First-principles data

crystal; symmetry; experiment; theory; theoretical band gap [eV]
titanium telluride TiTe₂; Cm; TiTe2 (P-3m1): band gap 0 eV (metallic, no gap); PBEsol+DMFT; 0.00